Computed values

Calculations on MgLiSn intermetallic (F-43m, cubic) with PBEsol yield a volume of 21 Å³ per atom.
With PET-OMat-S (machine-learned potential), we obtain for WNbCN (Pmm2, orthorhombic) a volume of 11 Å³ per atom.
Calculations on the strontium gallium aluminum silicide SrGaAl2Si (P-3m1, trigonal) (-1% strain applied along the [1-100] axis) with PET-MAD-S 1.6 (machine-learned potential) yield a volume of 23 Å³ per atom.
With PBE, we obtain for SnSiO4 (P2, monoclinic) ((100) biaxial strain, ε = -1.6%) a volume of 14 Å³ per atom.
With PET-OMat-S (machine-learned potential), we obtain for tetragonal perovskite SnSrO3 a volume of 14 Å³ per atom. Experimentally, SnSrO3 (Pnma) has a volume of 13.07 Å³/atom (diffraction).
Calculations on CSi2 (P-3m1, trigonal) with GFN1-xTB (tight binding) yield a volume of 15 Å³ per atom.
With PBE, we obtain for ZrSi2CGe2 (P3m1) a volume of 17 Å³ per atom.
Calculations on BaMnGe3O9 (P-6c2) with PBE+U yield a volume of 15 Å³ per atom.
Calculations on SnO2 (P213) with CHGNet 0.3.0 (machine-learned potential) yield a volume of 21 Å³ per atom. Measurements on SnO2 (P42/mnm) find a volume of 11.97 Å³/atom (diffraction).
With PBE, we obtain for the zinc tin chloride ZnSnCl6 (R-3, rhombohedral) a volume of 24 Å³ per atom.
Calculations on Zr2HfGeO8 (I-4, tetragonal) with MACE-MPA-0 (machine-learned potential) yield a volume of 11 Å³ per atom.
Calculations on the hafnium niobium nitride HfNbN2 (C2/m, monoclinic) with r²SCAN yield a volume of 11 Å³ per atom.